First-principles data

YB4 (P4/mbm) / r2SCAN / energy of formation: -0.66 eV per atom [measured: formation enthalpy = -261.7 kJ/mol (UB4 type, 298 K, reaction calorimetry with Pt)]
In2GeTe (I-42d), compare: mixture / PBEsol against the same mixture relaxed again / energy in PBEsol above the mixture of its competing phases: 42 meV per atom
Ga3O3(AsO4) (R3m) / r2SCAN+rVV10 / volume: 11.4 Å³ per atom
InGaS3(0 1 0) surface (Cmc2_1) / r2SCAN+rVV10 / ionization potential: 7.06 eV
BaSrLuBiO6 (Pc), (001) surface / r2SCAN+rVV10 / surface energy: 1.28 J/m²
Ho (P-6m2), no spin / r2SCAN / volume: 32.0 Å³ per atom [measured: Ho (P63/mmc): volume = 31.12 Å³/atom (diffraction)]
La3Al5O12 garnet, ion: O, by: vacancy, directions: 3 / r2SCAN (on a learned potential's structures, which DFT didn't relax again where its forces were small, with any size correction from that potential's own relaxations) / migration barrier for O by vacancies in all three directions: 1.51 eV
ordered In0.5Al0.5O (Pna2_1) / r2SCAN / energy of formation: -2.25 eV per atom
Bi2GeTe4 (R-3m) / HSE06+D3 / net moment: 0.00 μB per atom
Sc8Si7O24(PO4) (Cm) / PBEsol / net moment: 0.00 μB per atom
NdSc3Hf4O14 (R-3m) / r2SCAN / density: 7.38 g/cm³ / energy above competing phases: 182 meV/atom
Y4Ga2O (I4/mmm), (001) surface / r2SCAN+rVV10 / surface energy: 1.05 J/m²
RaAg2GeS4 (I-42m) / r2SCAN+rVV10 / density: 5.57 g/cm³ / energy above competing phases: -26 meV/atom / cohesive energy: 3.95 eV/atom
Mn5Co3 (Im-3m) / r2SCAN with the RPA's correction / mean energy of a set of vacancies with the RPA's correction: 1.74 eV
TiV3 (Immm), ISPIN = 1 / r2SCAN / density: 5.88 g/cm³ / cohesive energy: 4.61 eV/atom / states at Fermi level: 1.617 per eV per atom
ScPd2In4 (P4/mmm) / r2SCAN / volume: 20.4 Å³ per atom
ZrRh2Cu(1 0 0) surface (P4/mmm) / r2SCAN / surface energy: 2.17 J/m²
Li4P2O7 (P-1), (010) surface / r2SCAN / semilocal electron affinity: 0.54 eV / semilocal ionisation energy: 7.00 eV
Tl3GeTe3 (P-1) / r2SCAN+rVV10 / bulk modulus: 20 GPa
TlAl7Te16O44 (P1) / r2SCAN / net moment: 0.00 μB per atom
ZrSnSe4 (P2/m) / r2SCAN+rVV10 / volume: 26.1 Å³ per atom
α-SrSiO3 / a search for surface states (r2SCAN) / calculated semilocal surface band gap: 4.55 eV
TaNiTe2 (Pmna) / r2SCAN+rVV10 / shear modulus: 20 GPa / Young's modulus: 53 GPa
FeB-type LaCu, ISPIN = 1 / r2SCAN / energy of formation: -0.16 eV per atom
CuNb3O8 (P2_1/c) / r2SCAN+rVV10 / energy of formation: -2.63 eV per atom
Zr4RuPd(1 1 2) surface (I422) / r2SCAN / surface energy: 1.79 J/m²
Tc3Mn4Ga2 (P-1) / r2SCAN / volume: 13.9 Å³ per atom
Na3Mg2F7 (I4/mmm) / r2SCAN+rVV10 / volume: 12.0 Å³ per atom
YPt3Ge(1 1 0) surface (P4mm) / r2SCAN+rVV10 / surface energy: 1.70 J/m²
ordered Hf0.75Ti0.25N (R-3m), Pd as a dilute alloying solute / r2SCAN / heat of solution of Pd: 1.87 eV / heat of solution of Pd at saturation: 2.35 eV / change of volume by one atom of Pd: 2.9 Å³
ζ-Ti4N3 / r2SCAN / elongation of the equilibrium shape: 1.07 / flatness of the equilibrium shape: 1 / share of the equilibrium shape on its main form of face: 88 % / mean surface energy of the equilibrium shape: 1.77 J/m² / formation energy of a 5 nm particle: -1.576 eV per atom / sphericity of the equilibrium shape: 0.82
Bi3CuNb12O36 (P1) / HSE06 / calculated band gap: 1.34 eV